Relaxed structures from a DFT study of F on C's site in C (Fd-3m)

They can include metastable forms and reference structures, such as a clean host or a free molecule. Learned potentials proposed many of the starting structures, and made any amorphous part.

A periodic cell (C127F, charge +1), relaxed in HSE06 with forces of up to 0.20 eV/Å left:
128
Lattice="7.1195 -7.1195 0 7.1195 0 7.1195 0 -7.1195 7.1195" pbc="T T T"
C 4.874 -3.986 1.334
C 3.133 -2.242 1.339
C 1.464 -0.554 1.439
C 6.504 -5.616 1.48
C 7.574 -8.471 2.241
C 5.767 -6.662 2.229
C 3.994 -4.892 2.225
C 2.225 -3.122 2.226
C 6.679 -7.555 3.111
C 4.877 -5.782 3.128
C 8.448 -5.789 3.111
C 3.114 -4.004 3.113
C 6.67 -3.988 3.127
C 1.34 -2.237 3.126
C 4.896 -2.223 3.113
C 3.132 -0.45 3.129
C 7.558 -10.233 4.004
C 5.783 -8.451 3.999
C 9.344 -8.455 4.012
C 4 -6.675 4.003
C 7.562 -6.673 4.005
C 2.224 -4.893 3.997
C 5.78 -4.892 4.008
C 4.003 -3.114 4.003
C 6.672 -9.342 4.894
C 4.895 -7.562 4.892
C 8.452 -7.563 4.896
C 3.132 -5.774 4.875
C 6.673 -5.783 4.894
C 10.231 -5.782 4.893
C 1.343 -3.989 4.879
C 4.896 -4.003 4.892
C 8.451 -4.003 4.892
C 3.113 -2.223 4.893
C 6.669 -2.239 4.877
C 4.874 -0.445 4.875
C 7.554 -12.016 5.787
C 5.781 -10.232 5.784
C 9.343 -10.226 5.782
C 4.003 -8.453 5.781
C 7.56 -8.453 5.784
C 11.114 -8.454 5.781
C 2.232 -6.67 5.773
C 5.783 -6.673 5.782
C 9.34 -6.672 5.783
C 4.01 -4.89 5.781
C 7.562 -4.893 5.782
C 5.78 -3.118 5.782
C 1.498 -5.618 6.509
C 6.503 -0.596 6.506
C 6.671 -11.12 6.681
C 4.892 -9.343 6.675
C 8.452 -9.341 6.674
C 3.122 -7.561 6.682
C 6.674 -7.562 6.673
C 10.229 -7.562 6.673
C 4.898 -5.783 6.672
C 8.452 -5.783 6.673
C 12.008 -5.783 6.676
C 3.13 -3.986 6.663
C 6.674 -4.005 6.672
C 10.231 -4.002 6.674
C 4.875 -2.239 6.668
C 8.45 -2.224 6.68
C 5.762 -11.997 7.568
C 9.349 -12.004 7.562
C 4.001 -10.234 7.565
C 7.559 -10.23 7.562
C 11.12 -10.234 7.567
C 2.258 -8.486 7.577
C 5.783 -8.453 7.562
C 9.34 -8.452 7.563
C 12.888 -8.458 7.556
C 4.01 -6.674 7.563
C 7.562 -6.672 7.562
C 11.118 -6.672 7.562
C 5.783 -4.892 7.563
C 9.34 -4.893 7.562
C 7.562 -3.115 7.562
F 7.843 -13.978 7.712
C 8.445 -11.121 8.448
C 12.01 -7.557 8.447
C 6.681 -2.222 8.446
C 6.673 -9.34 8.454
C 10.231 -9.343 8.452
C 4.899 -7.564 8.454
C 8.452 -7.562 8.452
C 3.121 -5.792 8.45
C 6.674 -5.783 8.452
C 10.229 -5.784 8.452
C 4.894 -4.003 8.453
C 8.453 -4.006 8.452
C 7.549 -12.001 9.349
C 11.122 -12.013 9.344
C 5.779 -10.227 9.344
C 9.339 -10.233 9.343
C 12.903 -10.23 9.341
C 4.012 -8.457 9.346
C 7.562 -8.452 9.343
C 11.12 -8.452 9.341
C 5.783 -6.672 9.342
C 9.34 -6.674 9.342
C 7.561 -4.893 9.342
C 9.374 -13.806 9.372
C 10.231 -11.123 10.231
C 8.45 -9.343 10.234
C 12.013 -9.341 10.23
C 6.672 -7.563 10.23
C 10.231 -7.562 10.233
C 4.894 -5.785 10.234
C 8.452 -5.783 10.23
C 6.673 -4.004 10.232
C 11.119 -13.792 11.123
C 9.339 -12.013 11.12
C 12.901 -12.012 11.123
C 7.56 -10.233 11.122
C 11.121 -10.232 11.122
C 5.779 -8.454 11.118
C 9.339 -8.451 11.123
C 7.56 -6.673 11.12
C 12.012 -11.123 12.013
C 10.231 -9.341 12.013
C 8.445 -7.558 12.012
C 6.672 -5.791 12.009
C 12.885 -13.795 12.893
C 11.119 -12.011 12.902
C 9.339 -10.232 12.902
C 7.551 -8.46 12.893

A periodic cell (C127F, net moment 3 μB), relaxed in HSE06 with forces of up to 0.20 eV/Å left:
128
Lattice="7.1195 -7.1195 0 7.1195 0 7.1195 0 -7.1195 7.1195" pbc="T T T"
C 4.876 -3.985 1.337
C 3.133 -2.243 1.328
C 6.556 -5.666 1.452
C 1.51 -0.619 1.485
C 7.578 -8.469 2.231
C 3.995 -4.89 2.228
C 2.225 -3.12 2.223
C 5.75 -6.655 2.257
C 6.681 -7.556 3.111
C 4.876 -5.781 3.133
C 8.447 -5.79 3.11
C 3.112 -4.005 3.114
C 6.672 -3.985 3.133
C 1.333 -2.24 3.128
C 4.895 -2.221 3.114
C 3.132 -0.442 3.128
C 7.567 -10.235 4.002
C 5.788 -8.454 3.999
C 9.345 -8.456 4.008
C 4.005 -6.675 4.002
C 7.563 -6.674 4.005
C 2.225 -4.895 3.998
C 5.779 -4.89 4.012
C 4.003 -3.114 4.004
C 6.678 -9.346 4.892
C 4.898 -7.567 4.891
C 8.456 -7.565 4.894
C 3.133 -5.79 4.876
C 6.675 -5.784 4.896
C 10.237 -5.786 4.892
C 1.333 -3.99 4.878
C 4.895 -4.004 4.897
C 8.457 -4.007 4.891
C 3.115 -2.224 4.894
C 6.681 -2.243 4.875
C 4.881 -0.442 4.878
C 7.578 -12.007 5.769
C 5.788 -10.239 5.784
C 9.345 -10.23 5.781
C 4.006 -8.457 5.781
C 7.564 -8.455 5.782
C 11.119 -8.456 5.782
C 2.241 -6.674 5.766
C 5.785 -6.677 5.782
C 9.344 -6.675 5.782
C 4.009 -4.895 5.782
C 7.566 -4.895 5.782
C 5.784 -3.12 5.782
C 1.51 -5.633 6.5
C 6.525 -0.62 6.498
C 6.681 -11.127 6.681
C 4.898 -9.347 6.671
C 8.456 -9.343 6.673
C 3.121 -7.564 6.674
C 6.676 -7.566 6.672
C 10.234 -7.565 6.673
C 4.899 -5.786 6.672
C 8.456 -5.786 6.672
C 12.018 -5.79 6.682
C 3.132 -3.99 6.675
C 6.677 -4.008 6.672
C 10.238 -4.007 6.671
C 4.881 -2.24 6.676
C 8.455 -2.229 6.673
C 9.359 -12.006 7.548
C 12.896 -8.469 7.55
C 5.75 -11.981 7.582
C 4.005 -10.235 7.563
C 7.563 -10.232 7.564
C 11.124 -10.235 7.56
C 2.242 -8.472 7.563
C 5.785 -8.455 7.561
C 9.345 -8.455 7.563
C 4.007 -6.676 7.561
C 7.565 -6.676 7.562
C 11.121 -6.674 7.564
C 5.785 -4.896 7.563
C 9.344 -4.896 7.561
C 7.566 -3.118 7.561
F 7.317 -13.556 7.803
C 8.447 -11.128 8.447
C 12.018 -7.556 8.447
C 3.115 -5.792 8.446
C 6.683 -2.225 8.445
C 6.675 -9.342 8.453
C 10.237 -9.346 8.451
C 4.899 -7.565 8.452
C 8.456 -7.566 8.452
C 6.677 -5.786 8.451
C 10.232 -5.784 8.454
C 4.897 -4.005 8.452
C 8.457 -4.008 8.452
C 11.123 -12.017 9.339
C 5.779 -10.225 9.347
C 9.343 -10.239 9.338
C 12.907 -10.234 9.34
C 4.009 -8.456 9.342
C 7.566 -8.456 9.342
C 11.128 -8.454 9.339
C 5.785 -6.674 9.342
C 9.344 -6.677 9.342
C 7.563 -4.896 9.342
C 9.359 -13.809 9.351
C 7.544 -11.981 9.376
C 10.236 -11.128 10.229
C 8.458 -9.347 10.23
C 12.018 -9.345 10.229
C 6.676 -7.566 10.229
C 10.238 -7.567 10.231
C 4.896 -5.786 10.232
C 8.457 -5.786 10.229
C 6.677 -4.005 10.232
C 11.125 -13.797 11.122
C 9.343 -12.018 11.119
C 12.907 -12.018 11.123
C 7.563 -10.235 11.122
C 11.126 -10.238 11.12
C 5.784 -8.456 11.118
C 9.345 -8.456 11.121
C 7.566 -6.677 11.119
C 12.019 -11.128 12.012
C 10.238 -9.347 12.009
C 8.455 -7.564 12.008
C 6.684 -5.792 12.013
C 12.896 -13.807 12.887
C 11.127 -12.018 12.903
C 9.345 -10.236 12.901
C 7.565 -8.473 12.884

A periodic cell (C127F, net moment 3 μB), relaxed in DD-RSH-CAM with forces of up to 0.10 eV/Å left:
128
Lattice="7.1195 -7.1195 0 7.1195 0 7.1195 0 -7.1195 7.1195" pbc="T T T"
C 4.877 -3.986 1.337
C 3.134 -2.243 1.328
C 6.558 -5.667 1.451
C 1.507 -0.615 1.481
C 7.578 -8.467 2.229
C 3.994 -4.89 2.228
C 2.225 -3.12 2.223
C 5.75 -6.656 2.257
C 6.681 -7.558 3.112
C 4.877 -5.781 3.132
C 8.448 -5.79 3.111
C 3.113 -4.004 3.114
C 6.672 -3.987 3.131
C 1.332 -2.24 3.127
C 4.896 -2.222 3.114
C 3.131 -0.441 3.127
C 7.566 -10.236 4.002
C 5.787 -8.455 4
C 9.345 -8.455 4.007
C 4.005 -6.675 4.001
C 7.564 -6.675 4.004
C 2.225 -4.895 3.998
C 5.779 -4.891 4.013
C 4.002 -3.113 4.005
C 6.679 -9.346 4.892
C 4.899 -7.565 4.892
C 8.456 -7.565 4.894
C 3.134 -5.79 4.875
C 6.676 -5.785 4.895
C 10.236 -5.787 4.892
C 1.332 -3.991 4.878
C 4.896 -4.004 4.897
C 8.456 -4.008 4.891
C 3.114 -2.223 4.895
C 6.681 -2.243 4.875
C 4.882 -0.44 4.878
C 7.578 -12.009 5.771
C 5.787 -10.237 5.783
C 9.345 -10.231 5.782
C 4.007 -8.456 5.781
C 7.564 -8.455 5.783
C 11.12 -8.455 5.782
C 2.24 -6.674 5.766
C 5.785 -6.676 5.783
C 9.344 -6.675 5.783
C 4.009 -4.895 5.782
C 7.564 -4.896 5.783
C 5.784 -3.119 5.782
C 1.506 -5.637 6.503
C 6.529 -0.616 6.502
C 6.681 -11.126 6.68
C 4.899 -9.346 6.672
C 8.456 -9.343 6.673
C 3.12 -7.565 6.672
C 6.677 -7.565 6.672
C 10.234 -7.565 6.673
C 4.898 -5.786 6.672
C 8.456 -5.786 6.672
C 12.017 -5.79 6.681
C 3.131 -3.991 6.677
C 6.677 -4.007 6.672
C 10.237 -4.008 6.672
C 4.882 -2.24 6.677
C 8.456 -2.229 6.672
C 9.356 -12.009 7.548
C 12.898 -8.467 7.55
C 5.751 -11.981 7.581
C 4.006 -10.237 7.563
C 7.563 -10.233 7.563
C 11.125 -10.235 7.561
C 2.241 -8.471 7.564
C 5.785 -8.455 7.562
C 9.344 -8.455 7.562
C 4.005 -6.678 7.56
C 7.564 -6.675 7.562
C 11.123 -6.675 7.563
C 5.786 -4.897 7.561
C 9.344 -4.896 7.562
C 7.566 -3.116 7.56
F 7.312 -13.552 7.808
C 8.448 -11.126 8.447
C 10.236 -9.346 8.45
C 12.017 -7.557 8.448
C 3.116 -5.792 8.445
C 6.684 -2.224 8.445
C 6.676 -9.343 8.453
C 4.898 -7.565 8.451
C 8.456 -7.565 8.452
C 6.676 -5.786 8.452
C 10.233 -5.785 8.453
C 4.898 -4.007 8.451
C 8.456 -4.007 8.451
C 9.357 -13.809 9.348
C 11.123 -12.018 9.339
C 5.779 -10.225 9.347
C 9.344 -10.238 9.34
C 12.907 -10.234 9.339
C 4.009 -8.456 9.343
C 7.564 -8.454 9.341
C 11.126 -8.455 9.34
C 5.786 -6.676 9.341
C 9.344 -6.675 9.341
C 7.565 -4.897 9.341
C 7.546 -11.982 9.375
C 10.237 -11.128 10.229
C 8.456 -9.346 10.229
C 12.019 -9.345 10.229
C 6.677 -7.565 10.231
C 10.237 -7.565 10.229
C 4.898 -5.786 10.231
C 8.456 -5.786 10.23
C 6.678 -4.007 10.231
C 11.125 -13.796 11.122
C 9.344 -12.017 11.119
C 12.907 -12.018 11.123
C 7.563 -10.237 11.121
C 11.126 -10.236 11.121
C 5.784 -8.456 11.118
C 9.345 -8.457 11.119
C 7.566 -6.677 11.122
C 12.019 -11.128 12.012
C 10.237 -9.346 12.011
C 8.456 -7.566 12.009
C 6.683 -5.792 12.013
C 12.898 -13.808 12.89
C 11.127 -12.017 12.902
C 9.345 -10.238 12.9
C 7.564 -8.471 12.885
